First-principles data

Compound, Symmetry, measured, Theory, Electronic permittivity by r2SCAN
Tb3GaO6, Cmc21, -, r2SCAN, 3.90
AuSeO₃, "P1̄, No. 2", -, r2SCAN, 4.83
Ag₇PS₆, "P2₁3, No. 198", -, r2SCAN, 7.25
antiperovskite Na₃OBr, -, -, r2SCAN, 2.92
Ag2HgGeSe3S, Cm, -, r2SCAN, 9.82
MgCd4O5, I-4, -, r2SCAN, 5.23
Zn5Se4S, R3m, -, r2SCAN, 6.21
CaIn₂P₂, "P6₃/mmc, No. 194", -, r2SCAN, 10.08
scheelite HfGeO₄, -, -, r2SCAN, 4.33
Ag₂Ti₄O₉, "C2/m, No. 12", -, r2SCAN, 5.36
OsSi2, Cmce, -, r2SCAN, 15.35
NaCuO, "I4/mmm, No. 139", -, r2SCAN, 4.35
beta-Tl₂TeO₃, -, -, r2SCAN, 5.45
Ba₃SrTa₂O₉, "P6₃/m, No. 176", -, r2SCAN, 3.71
orthorhombic CaSnO₃, -, -, r2SCAN, 3.94
paulmooreite (Pb₂As₂O₅), -, -, r2SCAN, 4.53
InGa2AlO6, C2/c, -, r2SCAN, 3.65
MgCdZn2S4, I-42m, -, r2SCAN, 4.97
RbPbI3, Pnma, "RbPbI3 (Pnma): electronic permittivity = 4.82 (film, refractive index from interference)", r2SCAN, 4.60
CsCuS₄, "P2₁2₁2₁, No. 19", -, r2SCAN, 4.76
La2(CN2)3, C2/c, -, r2SCAN, 4.39
Hf(CN₂)₂, "Pbcn, No. 60", -, r2SCAN, 4.09
ErPO4, I41/amd, -, r2SCAN, 3.12
CdBe4Te5, I-4m2, -, r2SCAN, 7.10
langbeinite-type Ba₂Zr₂Si₃O₁₂, -, -, r2SCAN, 3.27
ordered ZnTe₀.₈Se₀.₂, "I4̄, No. 82", -, r2SCAN, 7.59
Na₃Ca₃AlP₄, "P6₃mc, No. 186", -, r2SCAN, 6.35
melilite-type Sr₂MgGe₂O₇, -, -, r2SCAN, 2.91
Ag3AsSe4, Pmn21, -, r2SCAN, 10.58
SmCuS₂, "P2₁/c, No. 14", -, r2SCAN, 8.59
Lu₂Hf₂O₇, "C2/m, No. 12", -, r2SCAN, 3.49
LiAlZrO₄, "Imma, No. 74", -, r2SCAN, 3.44